formula & space group & system & functional & calculated band gap [eV] & expt. \\
\hline
InAl3N4 & #12 & - & GGA-PBE & 2.78 & - \\
SnTiNa4O6 & #5 & - & HSE & 4.71 & - \\
W2HfMoS4Se4 & Pm & - & r2SCAN+D3(BJ) & 0.00 & - \\
La3In4Cl & I4/mcm & - & WC & 0.00 & - \\
In (indium metal) & #229 & (111) surface plane, 9.7 Å film & r²SCAN & 0.00 & bulk In (I4/mmm): band gap 0 eV (a metal, no gap) \\
MoSnPtSe6 & #146 & - & HSEsol & 0.00 & - \\
In2YN3 & #71 & (010) surface plane, 9.7 Å film & vdW-DF-C09 & 0.37 & - \\
2H-germanium & - & (10-10) surface plane, 6.9 Å film, hydrogen-capped & HSE & 1.56 & - \\
Al4AsPSb2 & #6 & - & GW (G₀W₀@PBE) & 1.28 & - \\
MgHgIn4S8 & F-43m & - & HSE06@PBE & 1.93 & - \\
Mo2WC3 & #187 & (11-20) surface plane, 5.8 Å film & r²SCAN & 0.00 & - \\
β-trisilicon tetranitride & - & - & RPBE & 4.32 & Si3N4 (amorphous): band gap 5.0 eV (approximate value) \\